Simulation summary

crystal & space group & system & expt. & theory & remark & result \\
\hline
PdAgO$_2$ & P2/m, No. 10 & neutral Pd vacancy defect (4-fold site), periodic cell with 24 atoms & - & DFT-HSE06 & - & calculated widest band gap in the vicinity of the Fermi level 1.045 eV; calculated E$_{LUMO}$ − E$_{HOMO}$ 0.033 eV \\
Al$_4$P$_3$As & Amm2, No. 38 & neutral P vacancy defect (site 1 of 4), periodic cell with 32 atoms & - & DD-PBE0 & doubtful: a hybrid seldom loses a moment, so this one has probably kept a false state from its start & calculated widest band gap in the vicinity of the Fermi level 1.244 eV; calculated E$_{LUMO}$ − E$_{HOMO}$ 0.000 eV; total magnetization of the cell 0.000 μ_B; max. atomic spin moment m$_s$ 0.000 μ_B \\
In$_2$Ga$_2$Al$_3$N$_7$ & Cm, No. 8 & neutral antisite Al on the In sublattice (site 1 of 2), periodic cell with 28 atoms & - & DFT-HSE06 & - & calculated widest band gap in the vicinity of the Fermi level 2.900 eV; calculated E$_{LUMO}$ − E$_{HOMO}$ 2.900 eV \\
wurtzite-stannite CZGeS & #31 & vanadium on the copper site, substitution level 1/8 & undoped Cu2ZnGeS4 (wurtz-stannite, Pmn21): band gap 2.25 eV (direct) & DFT-HSE06 & - & calculated widest band gap in the vicinity of the Fermi level 0.703 eV; calculated E$_{LUMO}$ − E$_{HOMO}$ 0.443 eV; total magnetization of the cell 4 μ_B; max. atomic spin moment m$_s$ 2.703 μ_B \\
spinel MgIn$_2$Se$_4$ & - & Se-site Sb, 3.12% Sb substitution & - & HSEsol & doubtful: this method may have relaxed the cell to another structure than the given one & calculated widest band gap in the vicinity of the Fermi level 0.562 eV \\
HgZn$_5$SeTe$_5$ & Cm, No. 8 & neutral Te vacancy defect (site 2 of 5), periodic cell with 36 atoms & - & DFT-PBEsol & - & calculated widest band gap in the vicinity of the Fermi level 0.634 eV; calculated E$_{LUMO}$ − E$_{HOMO}$ 0.634 eV \\
Sr$_4$PSbI$_2$ & P2/m, No. 10 & Sb-site Sn, sublattice concentration 1/4 & - & DFT-PBEsol & doubtful & calculated widest band gap in the vicinity of the Fermi level 0.235 eV \\
CsTlTe & P3m1, No. 156 & - & - & RS-DDH & - & calculated widest band gap in the vicinity of the Fermi level 2.573 eV; calculated E$_{LUMO}$ − E$_{HOMO}$ 2.573 eV \\
MgCdZn2S4 & P3m1 & Al substituting for Cd, 1 in 4 & - & AM05 & - & calculated widest band gap in the vicinity of the Fermi level 2.136 eV; calculated E$_{LUMO}$ − E$_{HOMO}$ 0.000 eV \\
In4PAs2Sb & P-4m2 & Ge substituting for P, 1 in 4 & - & DFT-HSE06 & - & calculated widest band gap in the vicinity of the Fermi level 0.264 eV; calculated E$_{LUMO}$ − E$_{HOMO}$ 0.000 eV \\
In$_2$GaPAs$_2$ & Pm, No. 6 & - & - & HSE03 & - & calculated widest band gap in the vicinity of the Fermi level 0.440 eV; calculated E$_{LUMO}$ − E$_{HOMO}$ 0.440 eV \\
Ag2CdSiS4 & Pmn21 & Pt substituting for Cd, 1 in 4 & undoped Ag2CdSiS4 (Pmn21): band gap 2.56 eV (powder, diffuse reflectance) & DFT-r2SCAN & doubtful & calculated widest band gap in the vicinity of the Fermi level 0.930 eV \\
InGeI$_3$ & Cmcm, No. 63 & - & - & vdW-DF2 & - & calculated widest band gap in the vicinity of the Fermi level 1.649 eV; calculated E$_{LUMO}$ − E$_{HOMO}$ 1.649 eV \\
chalcopyrite CdSiAs2 & I-42d & N substituting for As, 1 in 16 & undoped CdSiAs2 (I-42d): band gap 1.52 eV & DFT-r2SCAN & - & calculated widest band gap in the vicinity of the Fermi level 0.732 eV; calculated E$_{LUMO}$ − E$_{HOMO}$ 0.732 eV \\
3R β-CuCNS & R3m & Fe substituting for Cu, 1 in 8 & undoped CuCNS (beta, hexagonal (rhombohedral), R3m): band gap 3.6 eV (powder, UV-visible absorption) & DFT-HSE06 & - & calculated widest band gap in the vicinity of the Fermi level 2.494 eV; calculated E$_{LUMO}$ − E$_{HOMO}$ 2.494 eV; total magnetization of the cell 3 μ_B; max. atomic spin moment m$_s$ 2.586 μ_B \\
SiBi$_4$Se$_7$ & P$\bar{3}$m1, No. 164 & - & - & rVV10 & - & calculated widest band gap in the vicinity of the Fermi level 0.216 eV; calculated E$_{LUMO}$ − E$_{HOMO}$ 0.216 eV \\